Calculated properties

## RuNi2Ge4 (R-3m)
MACE-MPA-0 (machine-learned potential) results
atomic volume: 15.4 Å^3/atom

## IrRh$_{5}$Ni$_{3}$ (P31m)
PET-OMat-S (machine-learned potential) results
atomic volume: 13.2 Å^3/atom

## CaRu2SiGe (I4mm)
HISS results
atomic volume: 17.2 Å^3/atom

## MgSn$_{2}$WO$_{6}$ (R3)
DFT (PBEsol) results
atomic volume: 12.8 Å^3/atom

## Na$_{4}$Au$_{2}$PSb (Amm2)
DFT (r2SCAN) results
atomic volume: 23.6 Å^3/atom

## Li$_{2}$CdSnS$_{3}$Se (Cm)
hybrid DFT (HSE06) results
atomic volume: 23.5 Å^3/atom

## Ta$_{3}$VRh$_{4}$ (I4/mmm)
hybrid DFT (HSE06) results
atomic volume: 15.0 Å^3/atom

## KLaPbF$_{6}$ (P3)
PBEsol+D3(BJ) results
remark: doubtful
atomic volume: 15.0 Å^3/atom

## Zn$_{2}$Ga$_{2}$Sn$_{2}$BiSb$_{5}$ (C2)
DFT (LDA) results
atomic volume: 29.9 Å^3/atom

## SrMgPdGe$_{2}$ (I$\bar{4}$m2)
mBEEF results
atomic volume: 20.7 Å^3/atom

## PdAu$_{2}$In (P4/mmm)
hybrid DFT (HSE06) results
atomic volume: 17.5 Å^3/atom

## AgF$_{2}$ (P2$_{1}$/c), +0.5% (001) biaxial strain
PET-OMat-S (machine-learned potential) results
atomic volume: 16.0 Å^3/atom
experiment: unstrained AgF2 (Pbca): volume = 13.59 Å³/atom (diffraction)